Simulation summary

When CuLa₂Pd (Fm-3m, #225) is calculated with MACE-MPA-0 (machine-learned potential), the incompressibility is 54 GPa.
We ran PET-MAD-S 1.6 (machine-learned potential) on MgRhPtAu (Pmmm) and found that its incompressibility is 161 GPa.
We ran MACE-MPA-0 (machine-learned potential) on CaY2Cu2Au (I4mm) and found that its incompressibility is 56 GPa.
We ran DFT (PBEsol) on B2 AlRu (Pm-3m, #221) and found that its incompressibility is 221 GPa. In experiments on it, the bulk modulus is 208 GPa (polycrystal, experimental column of Table 8).
We ran PET-OMAD-S (machine-learned potential) on C₂N₂TaV₃ (P3m1, #156) and found that its incompressibility is 307 GPa.
We ran DFT (r2SCAN) on CsH₄K₃O₄ (P1, #1) and found that its incompressibility is 23 GPa.
We ran DFT (PBEsol) on BaCd₂ (Fd-3m, #227) and found that its incompressibility is 34 GPa.
When Cl₂CsF₂In (P4/mmm, #123) is calculated with DFT (PBEsol), the incompressibility is 39 GPa.
When BeCd₂SeTe₃Zn (Amm2, #38) is calculated with MACE-MPA-0+D3(BJ) (machine-learned potential), the incompressibility is 52 GPa.
When CdHgMg₂Te₄ (P3m1, #156) is calculated with SevenNet-l3i5+D3(BJ) (machine-learned potential), the incompressibility is 37 GPa.
When C₂GaTa₄Zn (P-6m2, #187) is calculated with DFT (PBEsol), the incompressibility is 201 GPa.
We ran DFT (PBEsol) on Al₆CuIr (P4/mmm, #123) and found that its incompressibility is 132 GPa.